DFT results

Pd2PtSn in P4/mmm, (001) in-plane biaxial strain of -1.5% by vdW-DF2 → cell volume per atom 19 A^3/atom
ST12 Ge by DFT (PBEsol) → cell volume per atom 20 A^3/atom; vs lab value: volume = 20.45 Å³/atom (diffraction)
Cu2ZnSiS2Te2 in C2, +0.75% biaxial strain in the (001) plane by SCAN+rVV10 → cell volume per atom 22 A^3/atom
Ge3As4 in I-43d by SG4 → cell volume per atom 21 A^3/atom
4H(a)-TaSe2, (0001) in-plane biaxial strain of -1% by r2SCAN+D3(BJ) → cell volume per atom 22 A^3/atom; vs lab value: unstrained TaSe2 (P63/mmc): volume = 21.67 Å³/atom (diffraction)
Sc2Ir in I4/mmm by DFT (PBEsol) → cell volume per atom 20 A^3/atom
CaCuTeF in P4/nmm, (001) in-plane biaxial strain of +1.5% by r2SCAN meta-GGA → cell volume per atom 19 A^3/atom
LuAsS2 in Cm by DFT (PBEsol) → cell volume per atom 25 A^3/atom
Zr3NiO in Cmcm, (010) in-plane biaxial strain of +0.75% by r2SCAN+rVV10 → cell volume per atom 16 A^3/atom
ordered Na0.5Li0.5AlSe2 in I-4 by DFT (PBEsol) → cell volume per atom 25 A^3/atom
AuAg in Pmma by r2SCAN meta-GGA → cell volume per atom 17 A^3/atom
Mg3RhGa2 in Immm, +1% axial strain in the [100] direction by r2SCAN+SOC → cell volume per atom 18 A^3/atom
SrPd2SiAs in I4mm by SevenNet-0 (machine-learned potential) → cell volume per atom 19 A^3/atom
NbPdGe in P-6m2 by DFT (PBEsol) → cell volume per atom 16 A^3/atom
YTiNO2 in I2_12_12_1 by DFT (PBEsol) → cell volume per atom 11 A^3/atom
RbKZn2Bi2 in P-3m1 by DFT (PBEsol) → cell volume per atom 34 A^3/atom
GaN in Cmc2_1 by PET-OMAD-S (machine-learned potential) → cell volume per atom 11 A^3/atom; vs lab value: GaN (P63mc): volume = 11.52 Å³/atom (diffraction)
Cd3SSeTe in Imm2 by rev-vdW-DF2 → cell volume per atom 30 A^3/atom
CuHg2InSe4 in I-4, +1% biaxial strain in the (001) plane by r2SCAN meta-GGA → cell volume per atom 27 A^3/atom
Ti3In in Pm-3n by mBEEF → cell volume per atom 18 A^3/atom
Hf2CSb in R-3m by MS1 → cell volume per atom 17 A^3/atom
LaAu in Cmcm by DFT (PBEsol) → cell volume per atom 27 A^3/atom
ordered Mg0.5Cd0.25Zn0.25Se0.5S0.5 in Cm by vdW-DF-C09 → cell volume per atom 24 A^3/atom
ordered Mg0.5Hg0.5O in R-3m, external pressure of 16 GPa by HSEsol → cell volume per atom 12 A^3/atom
beta-HgS by PBEsol+D3 → cell volume per atom 24 A^3/atom; vs lab value: volume = 25.05 Å³/atom (diffraction)
W2NiAl3 in R-3m, -3% axial strain in the [0001] direction by CHGNet 0.3.0 (machine-learned potential) → cell volume per atom 14 A^3/atom
Al2B2AsP3 in Pm by HSE06 hybrid DFT → cell volume per atom 16 A^3/atom
CsRhTe2 in R-3m by PET-OMat-S (machine-learned potential) → cell volume per atom 32 A^3/atom
Sc2Co3Ga in R-3m, external pressure of 5 GPa by CHGNet 0.3.0 (machine-learned potential) → cell volume per atom 14 A^3/atom
SrGeP2O8 in C2/m by MACE-MPA-0+D3(BJ) (machine-learned potential) → cell volume per atom 12 A^3/atom; vs lab value: SrGeP2O8 (C2/c): volume = 12.17 Å³/atom (293 K, diffraction)
Rb2PdF5 in P4/mmm by HSE06 hybrid DFT → cell volume per atom 20 A^3/atom
Zn2Si in Fm-3m by DFT (PBEsol) → cell volume per atom 16 A^3/atom